Compound & Space group & Case & Functional & Remark & Calculated bandgap energy [eV] & measured \\
\hline
tetragonal ordered Hf0.5Zr0.5C & P4/mmm & under uniaxial strain of -1.5% in the [100] direction & DFT-LDA & - & 0.00 & - \\
monoclinic Sc2AlY3N6 & P2/m & - & GGA-PBEsol & doubtful: the gap is so narrow that the bands may be crossed or inverted & 0.09 & - \\
perovskite SrTaNO2 & - & +4.5% (100) biaxial strain & HSE06+D3(BJ) & - & 1.85 & unstrained SrTaNO2 (I4/mcm): optical gap = 2.1 eV (powder, diffuse reflectance onset) \\
trigonal Al6P5As & P3m1 & at the lattice parameters of Ga6P5As & GGA-PBE & - & 1.62 & - \\
monoclinic ordered Ge0.1Si0.9 & Cm & P = 3 GPa & GGA-PBEsol & - & 0.40 & - \\
rhombohedral GaAlO3 & R-3 & +1.5% biaxial strain parallel to (0001), zero out-of-plane strain & GGA-PBEsol & - & 3.27 & GaAlO3 (alloy, R-3c): band gap = 6.45 eV (film, XPS energy-loss onset) \\
trigonal ordered Ge0.75Si0.25 & P3m1 & - & r2SCAN+SOC & doubtful: the gap is so narrow that the bands may be crossed or inverted & 0.13 & - \\
monoclinic ScBN2 & Cm & at the lattice parameters of AlBN2 & HSE & - & 0.00 & - \\
trigonal AgSbSe2 (silver antimony selenide) & P3m1 & - & GGA-PBE & - & 0.57 & AgSbSe2 (Fm-3m): band gap = 0.58 eV (298 K) \\
monoclinic CoIrNi2Ge4 & Pm & - & GGA-PBE & - & 0.00 & - \\
hexagonal NbWTe4 & P-6m2 & uniaxial ε_[11-20] = -3%, ε⊥ = 0 & rev-vdW-DF2 & - & 0.00 & - \\
monoclinic Hf2Ti2CN3 & Cm & +1.6% (001) biaxial strain & r²SCAN & - & 0.00 & - \\
orthorhombic MgFeCr4O8 & Imm2 & - & GGA-PBE & - & 0.00 & - \\
hexagonal lithium antimonide & - & - & HSE06@PBE & - & 0.95 & band gap = 1.0 eV (hexagonal, n-type) \\
tetragonal HfSiZr2O8 & I-42m & - & GW (G₀W₀@PBE) & - & 5.84 & - \\
Sn3GeSe4 & Pm & +0.5% biaxial strain in the (001) plane & HSE06@PBE & - & 0.99 & - \\
InAlO3 & P63/mmc & - & GW (G₀W₀@PBE) & - & 4.08 & - \\
TaHg2 & Cmmm & - & GGA-PBE & - & 0.00 & - \\
cubic BaTaO3 & Pm-3m & -1% (001) biaxial strain & GGA-PBE & - & 0.00 & - \\
cubic PTO & Pm-3m & P = 12 GPa & PW91 & - & 1.58 & - \\
trigonal ordered CdS0.5Se0.5 & P3m1 & - & PBE0@PBE & - & 2.17 & - \\
orthorhombic AlB3N4 & Imm2 & - & PBE+D3(BJ) & - & 2.27 & - \\
cubic HfS2 (hafnium disulfide) & Fd-3m & - & PBE0@PBE & - & 2.24 & HfS2 (P-3m1): band gap = 1.9 eV \\
trigonal GeSnS3Se & P3m1 & - & HSE & - & 0.76 & - \\
monoclinic GaInO3 & C2/m & - & r2SCAN+D3(BJ) & - & 2.09 & band gap = 3.3 eV (β-Ga2O3 type, approximate) \\
hexagonal ThGa2 & P6/mmm & +1.5% biaxial strain parallel to (0001), zero out-of-plane strain & DFT-LDA & - & 0.00 & unstrained ThGa2 (phase not stated): band gap = 0 eV (a metal, no gap) \\
In2PAs & F-43m & - & optB88-vdW & - & 0.00 & - \\
SrZrO3 & Pnma & - & HSEsol & - & 5.32 & - \\
orthorhombic Al2TaNbO8 & Pnc2 & +1.5% (100) biaxial strain & GGA-PBEsol & - & 2.87 & - \\
trigonal InScO3 & P3m1 & - & GW (G₀W₀@PBE) & - & 3.09 & - \\
monoclinic Ta2NbVO10 & Pm & +2% (100) biaxial strain & GGA-PBE & - & 1.26 & - \\
monoclinic Al3AsSb2 & Cm & - & HSE06@PBE & - & 1.41 & - \\